compound, space group, case, observed, functional, result
In2GaAl4PAs6, Cm, -, -, PBE, "directionally averaged hole effective mass (harmonic mean) 0.155 mₑ; E_mix (ref. Ga3Al4PAs6 and In3Al4PAs6, both Cm) -0.194 meV atom⁻¹"
rhombohedral silicon dioxide, R32, -, SiO2 (P3121): volume 12.56 Å³/atom (diffraction), non-SCC DFTB (tight binding), atomic volume 15.1 Å3/atom
GaAlB2N4, P3m1, "(11-20) surface, 5.8 Å film", -, PBE0@PBE, theoretical minimum direct energy gap 3.981 eV
rhombohedral Ti2CN, R-3m, -, -, PBEsol, cell length a 3.002 angstrom; c lattice constant 14.74 angstrom; calculated density 5.272 g/cc; average nearest-neighbor distance 2.123 angstrom; minimum distance between any two atoms 2.121 angstrom